| compound | space group | system | theory | remark | result | expt. |
|---|---|---|---|---|---|---|
| Li2AgZn | P4/mmm | at 6 GPa | PET-OMat-S (machine-learned potential) | - | lowest optical phonon at the zone centre (negative if imaginary) 113.5 cm⁻¹ | - |
| AgAu₂SF₂ | Immm | - | DFT-r2SCAN | doubtful: the cell and its end members may not have kept one structure | energy of mixing from Ag3SF2 and Au3SF2 in the Immm structure 51.03 meV/atom | - |
| Al₅Sb₃As₂ | Cm | biaxially strained by +0.75% in the (001) plane | DFT-r2SCAN | without LO-TO splitting | highest zone-center phonon frequency 344 cm-1 | - |
| CsNaO₂Cl | Cm | - | WC | - | density of states within about 0.2 eV of the Fermi level 1.571 states/eV per atom | - |
| Cs₂Mg₂PBi | P4mm | - | DFT-r2SCAN | - | formation energy -0.66 eV/atom | - |
| Pb₂AlTaO₆ | Fm-3m | - | DFT-PBEsol | - | formation energy -2.32 eV/atom | - |
| LuScS2O6ClF | Pm | - | DFT-r2SCAN | doubtful: the cell and its end members may not have kept one structure | energy of mixing from Sc2S2O6ClF and Lu2S2O6ClF in the Pm structure -1.923 meV/atom | - |
| BaYO₂Cl | P4mm | - | DFT (LDA) | - | calculated band gap 3.34 eV | - |
| CaAu₂Si | R-3m | - | DFT-HSE06 | - | calculated band gap 0.00 eV | - |
| SbSeS | Cm | - | DFT (LDA) | doubtful: it includes the strain energy of another functional's geometry | energy of mixing from SbSe2 and SbS2 in the C2/m structure 8.436 meV/atom | - |
| cadmium pyrophosphate (Cd₂P₂O₇) | C2/m | - | DFT-PBEsol | - | formation energy -1.96 eV/atom | - |
| MgZn3Hg2S5Se | Cm | - | DFT-r2SCAN | - | mean distance from Zn to its 4 nearest neighbours 2.365 Å; mean distance from Hg to its 4 nearest neighbours 2.570 Å | - |
| Zr3V2Zn | P4/mmm | - | DFT-HSE06 | not the ground state; doubtful: it relaxed to a cell whose proportions differ from the given one's by over 8%; without LO-TO splitting | highest zone-center phonon frequency 255 cm-1 | - |
| fergusonite LaNbO4 | C2/c | +1.6% uniaxial strain along [001] | DFT-r2SCAN | - | lattice constant a 7.520 Å; lattice constant b 11.60 Å; lattice constant c 5.325 Å; density 5.802 g/cm³; mean distance to the nearest neighbour 1.972 Å; shortest distance from Nb to its first shell of neighbours 1.856 Å | LaNbO4 (C2/c): a = 7.358, b = 11.538, c = 5.213 Å (single crystal, single-crystal X-ray diffraction, on the paper's own axes); unstrained LaNbO4 (monoclinic, C2/c): density = 5.906 g/cm³ (powder, X-ray density, XRD unit cell) |
| strontium aluminum tantalate (Sr₂AlTaO₆) | I4/m | - | DFT-PBEsol | doubtful | hole mass (harmonic mean over directions) 1.162 m_e | - |
| Cr5Al4Si | P4/mmm | - | PBEsol+SOC | - | net magnetic moment 1.10 μB/atom | - |
| Cd₃HgTe₄ | R3m | at 2 gigapascals | DFT (LDA) | without LO-TO splitting | highest zone-center phonon frequency 174 cm-1 | - |
| BaMgAsBr | P4/nmm | - | vdW-DF2 | - | mean electron effective mass 0.29 m_e | - |
| Ta2Co | I4/mcm | -2% biaxial strain in the (001) plane | DFT (LDA) | - | density of states within about 0.2 eV of the Fermi level 0.831 states/eV per atom | - |
| AgCoP | P4/nmm | - | DFT (LDA) | doubtful | volume 13.1 Å³/atom | - |
| BaAg2Sn2 | I4/mmm | +0.75% biaxial strain in the (100) plane | DFT-r2SCAN | without LO-TO splitting | highest zone-center phonon frequency 145 cm-1 | - |
| LaAu2Zn2B | P4/mmm | - | HSE12s | - | density of states within about 0.2 eV of the Fermi level 0.519 states/eV per atom | - |
| AgMgBi | F-43m | at 3 gigapascals | HSE03 | - | calculated band gap 0.00 eV | - |
| B₄N₂PAs | R3m | +2.4% [11-20] uniaxial strain | GFN1-xTB (tight binding) | - | energy relative to the unstrained cell 5.492 meV/atom; uniaxial stress, positive in tension 7.644 GPa | - |
| Ba3In2O6 | I4/mmm | +2% biaxial strain in the (110) plane, other dimensions held | DFT-HSE06 | - | calculated band gap 2.00 eV | unstrained Ba3In2O6 (tetragonal, I4/mmm): band gap = 2.8 eV (powder) |
| GaAl₂N₃ | P3m1 | biaxially strained by -2% in the (0001) plane | DFT-r2SCAN | - | lattice constant a 3.058 Å; lattice constant c 7.705 Å; density 4.409 g/cm³; mean distance to the nearest neighbour 1.881 Å; shortest distance from Ga to its first shell of neighbours 1.908 Å; longest distance from Ga to its first shell of neighbours 1.952 Å | - |
| CsAu3Se2 | P-3m1 | on the lattice of CsAu3Te2 | MS2 | - | calculated band gap 2.69 eV | - |
| BaSrAuAs | F-43m | - | DFT-PBEsol | without LO-TO splitting | highest zone-center phonon frequency 114 cm-1 | - |
| ScZrZn | P4/nmm | - | DFT-PBEsol | - | bulk modulus 85 GPa | - |
| ScS₂ | C2/m | - | DFT-PBEsol | - | mean electronic relative permittivity 9.463; long-wavelength refractive index (mean over directions) 3.076 | - |
| BiSbTe₃ | P2/m | at 1 gigapascals | HISS+SOC | doubtful: the k-points may have missed a band edge, or a crossing of bands | calculated band gap 0.31 eV | - |
| YRuZnSi₂ | I-4m2 | - | AM05 | - | density of states within about 0.2 eV of the Fermi level 0.753 states/eV per atom | - |